Calculated properties

PBE+D3 gives In$_2$SeS [Pmn2$_1$, #31] (-1.6% biaxial strain parallel to (001)) a calculated smallest valence-to-conduction band gap at the same k-point of 1.551 eV. mBJ predicts that MgLa$_2$TiO$_6$ [P2$_1$/c, #14] (ε_[100] = +3%, uniaxial) has a calculated smallest valence-to-conduction band gap at the same k-point of 3.883 eV. r²SCAN predicts that Ga$_2$Al$_2$SnO$_8$ [C2/m, #12] (+2% biaxial (100) strain at constant perpendicular cell length) has a calculated smallest valence-to-conduction band gap at the same k-point of 3.330 eV. GGA-PBE gives LaScO$_3$ [P3m1, #156] (under 6 GPa pressure) a calculated smallest valence-to-conduction band gap at the same k-point of 3.865 eV. In the lab, LaScO3 (Pnma) at ambient pressure shows a band gap of 6.0 eV (onset of optical conductivity).